Computed values

Zn$_{4}$Pb$_{3}$SiAs$_{8}$ (space group C2) by r2SCAN meta-GGA → volume per atom 25.3 Å³ per atom
Ag6AlGa3 (space group Cm) by r2SCAN meta-GGA → volume per atom 16.9 Å³ per atom
Ta4Ir5P5 (space group I-4), at 4 GPa by DFT (PBEsol) → volume per atom 17.3 Å³ per atom
KYHfTiO6 (space group F-43m), at 8 GPa by DFT (PBEsol) → volume per atom 11.9 Å³ per atom
ScTaPt$_{4}$Ga$_{2}$ (space group P$\bar{6}$m2) by r2SCAN meta-GGA → volume per atom 16.6 Å³ per atom
CdZrCu4 (space group F-43m) by r2SCAN meta-GGA → volume per atom 14.3 Å³ per atom
Hf$_{8}$Ru$_{3}$Pt (space group P4/mmm) by DFT (PBEsol) → volume per atom 18.2 Å³ per atom
GeSe2 (space group C2/c) by r2SCAN meta-GGA → volume per atom 28.1 Å³ per atom
Y$_{2}$TeS (space group R$\bar{3}$m) by PET-OMat-S (machine-learned potential) → volume per atom 25.1 Å³ per atom
C$_{12}$H$_{4}$F$_{4}$Cl$_{2}$Se$_{2}$ (space group P$\bar{1}$), -0.5% [010] uniaxial strain by rVV10 → volume per atom 13.2 Å³ per atom
Hf2TaMn3 (space group R-3m) by optB86b-vdW → volume per atom 15.3 Å³ per atom
Ni$_{2}$Cu (space group P$\bar{3}$m1), under biaxial strain of +0.75% in the (0001) plane by EAM (force field) → volume per atom 11.3 Å³ per atom
Ag2Li2MoO4 (space group C2/m) by r2SCAN meta-GGA → volume per atom 12.1 Å³ per atom
trirutile lithium hexafluorotitanate by PET-MAD-S 1.6 (machine-learned potential) → volume per atom 10.5 Å³ per atom; vs experimental value: volume 10.64 Å³/atom (diffraction)
C$_{8}$H$_{2}$F$_{4}$O$_{4}$ (space group C2/m), P = 4.5 GPa by r²SCAN+D3(BJ) → volume per atom 9.7 Å³ per atom
Nb$_{3}$FeCu (space group Fmmm) by r2SCAN meta-GGA → volume per atom 15.9 Å³ per atom
Cd$_{6}$Ni$_{2}$Pt (space group P$\bar{3}$m1) by r2SCAN meta-GGA → volume per atom 17.5 Å³ per atom
RbHfBr$_{3}$ (space group P6$_{3}$/mmc) by SevenNet-0 (machine-learned potential) → volume per atom 32.6 Å³ per atom
KZnCoH$_{6}$ (space group P312), P = 20 GPa by DFT (PBEsol) → volume per atom 7.1 Å³ per atom
Ti$_{4}$IrNi$_{3}$ (space group R$\bar{3}$m) by DFT (PBEsol) → volume per atom 13.5 Å³ per atom
cubic Mn$_{2}$FeGa by PET-OMat-S (machine-learned potential) → volume per atom 11.9 Å³ per atom
LaAlSe$_{2}$ (space group Cm), P = 3 GPa by SCAN+rVV10 → volume per atom 23.7 Å³ per atom
langasite-type Ca$_{3}$Al$_{3}$Si$_{2}$NbO$_{14}$ by MACE-MPA-0 (machine-learned potential) → volume per atom 12.4 Å³ per atom
strontium tin oxide (space group Imma), under biaxial strain of +1% in the (100) plane by HSE06 hybrid DFT → volume per atom 13.4 Å³ per atom; vs experimental value: unstrained SrSnO3 (Pnma): volume 13.07 Å³/atom (diffraction)